Calculated properties

Formula  Symmetry  Case  measured  Method  Remark  Result
cobalt(III) chloride  C2/m  -  -  rev-vdW-DF2  doubtful: two programs disagree under rev-vdW-DF2  theoretical band gap 0.93 eV
Fe₄PtPdNi₂  Cmmm  at 10 GPa  -  DFT (PBEsol)  -  lattice parameter a 5.131 Å; b-axis lattice constant 10.17 Å; cell parameter along the c axis 3.555 Å; calculated density 11.49 g/cm³; mean NN distance 2.442 Å
Ru₂Al₃  I4/mmm  +0.75% uniaxial strain along [100]  -  rSCAN  doubtful: the average over energy may be far from the value at the Fermi level itself, and can even change the other way  electronic density of states near the Fermi level (within about 0.2 eV) 0.230 states/eV per atom
Cu3HgZn  C2/c  -  -  PET-OMat-S (machine-learned potential)  -  minimum optical phonon frequency ω_min at the Γ point (imaginary modes negative) 19.35 1/cm
MnAl2Ge  Cmcm  +3% biaxial strain in the (010) plane, other dimensions held  -  SCAN+rVV10  -  electronic density of states near the Fermi level (within about 0.2 eV) 0.281 states/eV per atom; degree of spin polarisation around E_F 1.43 %; maximum site-projected spin moment 1.092 μ_B
Cd5Mg3Se6Te2  R3m  -  -  optPBE-vdW  doubtful: the gap is so narrow that the bands may be inverted  directional harmonic mean hole mass ⟨1/m_h*⟩⁻¹ 0.242 m_0
MgHf₂C  R3m  on the lattice of MgTi2C  -  DFT (PBEsol)  -  C44 -5.53 GPa
hexagonal cadmium telluride  -  +1.2% shear strain between [11-20] and [1-100]  unstrained CdTe (zincblende, F-43m): hole mass = 0.66 m_e (77 K)  DFT-LDA  -  directional harmonic mean hole mass ⟨1/m_h*⟩⁻¹ 0.163 m_0; total energy per atom referenced to zero strain 0.197 meV per atom; τ 0.156 GPa
CaZrPI  R3m  on the lattice of SrZrPI  -  r2SCAN meta-GGA  -  mean NN distance 2.849 Å; mean distance between the calcium site and the 3 closest atoms 2.836 Å
C₁₈H₄F₄N₄S₄  P1̄  at 2 GPa  C18H4F4N4S4 (P-1) at ambient pressure: volume = 12.15 Å³/atom (93 K, diffraction)  r2SCAN+D3(BJ)  -  average volume per atom 10.8 Å3/atom
Sc₂Pt₉Ga  P4/mmm  -  -  DFT (PBEsol)  -  formation energy -0.87 eV atom⁻¹
Pt₅NiPdSi₂  I4̄m2  +1% biaxial strain in the (001) plane, other dimensions held  -  r2SCAN meta-GGA  -  mean NN distance 2.443 Å; shortest center-to-vertex distance in the Si coordination polyhedron 2.393 Å; maximum first-shell bond length around silicon 2.426 Å
Fe₁₄AlSn  Cmmm  +2% biaxial strain in the (010) plane  -  r2SCAN meta-GGA  -  theoretical band gap 0.00 eV
α-tellurium dioxide  -  +2% uniaxial strain along [001], other dimensions held  -  DFT (PBEsol)  -  total energy per atom referenced to zero strain 1.864 meV per atom; tension-positive uniaxial stress 2.187 GPa
CaCdOS  P6₃mc  -  -  MACE-MPA-0 (machine-learned potential)  -  minimum optical phonon frequency ω_min at the Γ point (imaginary modes negative) 47.49 1/cm
V₂GaC  P6₃/mmc  -0.5% uniaxial strain along [1-100]  -  r2SCAN meta-GGA  -  average volume per atom 11.7 Å3/atom
Ta₅Rh  Cmmm  +1% uniaxial strain along [100]  -  r2SCAN meta-GGA  -  electronic density of states near the Fermi level (within about 0.2 eV) 0.688 states/eV per atom; total energy per atom referenced to zero strain 0.793 meV per atom; tension-positive uniaxial stress 1.592 GPa
GeSi₅C₆  P4̄m2  -  -  PET-MAD-S 1.6 (machine-learned potential)  -  VRH shear modulus G 171.3 GPa; VRH-averaged elastic modulus E 400.7 GPa; C11 466.4 GPa; C12 16.72 GPa; C13 125.0 GPa; C33 351.3 GPa
Cu₂VSeO₃  Cm  -  -  LDA+U  -  magnetic moment 0.14 μ_B/atom
Sr₆TaSe₈  Fm3̄m  -  -  DFT (PBEsol)  -  formation energy -1.71 eV atom⁻¹
Ag₁₂Sn₂BiPb  I4/mmm  -  -  BEEF-vdW  doubtful: it includes the strain energy of another functional's geometry  formation energy 0.06 eV atom⁻¹
FeC4O4  Ibam  +1% uniaxial strain along [100]  -  r2SCAN+rVV10  -  lattice parameter a 6.681 Å; b-axis lattice constant 13.57 Å; cell parameter along the c axis 5.423 Å; calculated density 2.268 g/cm³; mean NN distance 1.223 Å; shortest center-to-vertex distance in the O coordination polyhedron 1.151 Å
ordered Na₀.₂₅Li₀.₇₅TaO₃  Im3̄  -  -  r2SCAN meta-GGA  doubtful  electron band mass 0.53 m_0
C₂₆H₂₆S₂  P1̄  at 1 GPa  C26H26S2 (P-1) at ambient pressure: volume = 9.44 Å³/atom (120 K, diffraction)  rVV10  -  average volume per atom 8.5 Å3/atom
Co2Pd2Ni  I4mm  -  -  HSE06 hybrid DFT  -  electronic density of states near the Fermi level (within about 0.2 eV) 0.353 states/eV per atom; degree of spin polarisation around E_F -31.49 %; maximum site-projected spin moment 2.246 μ_B
Sc4Po3Te  Pm-3m  -  -  DFT (PBEsol)  -  average volume per atom 26.3 Å3/atom
ordered W₀.₅Mo₀.₅S₁.₅Se₀.₅  -  nanosheet, +1% uniaxial strain in its plane, at right angles to a shortest lattice vector  -  PET-OMat-S (machine-learned potential)  -  minimum optical phonon frequency ω_min at the Γ point (imaginary modes negative) 121.2 1/cm
In₂Ga₄Te₅Se  Cm  +1.5% biaxial strain in the (010) plane  -  r2SCAN+D3(BJ)  -  total energy per atom referenced to zero strain 1.814 meV per atom; mean in-plane stress σ_∥ (positive = tensile) 0.681 GPa
Hf2NbGa2  P4/mbm  -  -  PET-OMat-S (machine-learned potential)  -  minimum optical phonon frequency ω_min at the Γ point (imaginary modes negative) 63.33 1/cm
rutile-type zirconia  P4₂/mnm  -  ZrO2 (phase not stated): formation enthalpy = -260 kcal/mol  r2SCAN meta-GGA  -  formation energy -3.74 eV atom⁻¹
HfAuZn₄  P6/mmm  -1.6% uniaxial strain along [0001]  -  r2SCAN meta-GGA  -  lattice parameter a 4.325 Å; cell parameter along the c axis 5.785 Å; calculated density 11.29 g/cm³; mean NN distance 2.627 Å; shortest center-to-vertex distance in the Zn coordination polyhedron 2.497 Å; maximum first-shell bond length around zinc 2.497 Å
gamma′-Pt₃Al  -  +1.6% biaxial strain in the (110) plane, other dimensions held  -  HSE06 hybrid DFT  -  theoretical band gap 0.00 eV